r2SCAN+D3(BJ) predicts that Nb4Si3GeS4 (I-42m) (at the lattice parameters of Nb4Si3GeSe4) (remark: without LO-TO splitting) has a highest zone-center phonon frequency of 487 cm-1.

PET-OMat-S (machine-learned potential) gives Cd2Hg2ZnSe5 (R3m) (biaxial ε_∥ = -1.2%, (10-10) plane) (remark: without LO-TO splitting) a highest zone-center phonon frequency of 208 cm-1.

rev-vdW-DF2 gives CaPtN (P4/mmm) (remark: without LO-TO splitting) a highest zone-center phonon frequency of 835 cm-1.

When BiSeBr (Pnma) is measured, the highest zone-centre phonon is 180 cm⁻¹ (film, Raman). HSE06+D3 gives BiSeBr (P63mc) (biaxially strained by +2.25% in the (0001) plane, cell otherwise fixed) (remark: without LO-TO splitting) a highest zone-center phonon frequency of 182 cm-1.

GGA-PBEsol gives TiMo2N (P4/nmm) (remark: without LO-TO splitting) a highest zone-center phonon frequency of 645 cm-1.

SevenNet-0 (machine-learned potential) predicts that AlB2-type ScB2 (P6/mmm) (+3% uniaxial strain along [0001], other dimensions held) (remark: without LO-TO splitting) has a highest zone-center phonon frequency of 576 cm-1.

GGA-PBEsol predicts that Zr2WN3 (Immm) (remark: without LO-TO splitting) has a highest zone-center phonon frequency of 554 cm-1.

GGA-PBEsol gives ZrW (Fd-3m) (remark: without LO-TO splitting) a highest zone-center phonon frequency of 206 cm-1.

PET-OMat-S+D3(BJ) (machine-learned potential) gives Ga4AlPAs4 (R3m) (biaxially strained by -2.25% in the (0001) plane, cell otherwise fixed) (remark: without LO-TO splitting) a highest zone-center phonon frequency of 454 cm-1.

HSE06 hybrid DFT gives YPd (Cmcm) (remark: without LO-TO splitting) a highest zone-center phonon frequency of 167 cm-1.

GGA-PBEsol gives Ti2Al2CN (Imm2) (remark: without LO-TO splitting) a highest zone-center phonon frequency of 767 cm-1.

GGA-PBEsol predicts that InZrTe (P4/nmm) (remark: without LO-TO splitting) has a highest zone-center phonon frequency of 239 cm-1.

PET-OMat-S (machine-learned potential) gives Al4AsSb3 (Pmm2) (remark: without LO-TO splitting) a highest zone-center phonon frequency of 340 cm-1.

PET-OMAD-S (machine-learned potential) gives TiNb3B4 (Pmm2) (remark: without LO-TO splitting) a highest zone-center phonon frequency of 638 cm-1.

r2SCAN meta-GGA gives LaAuZnP2 (P3m1) (at the lattice parameters of LaAuZnAs2) (remark: without LO-TO splitting) a highest zone-center phonon frequency of 252 cm-1.

HSE06 hybrid DFT predicts that Ca2H2O2ClBr (P3m1) (remark: without LO-TO splitting) has a highest zone-center phonon frequency of 3803 cm-1.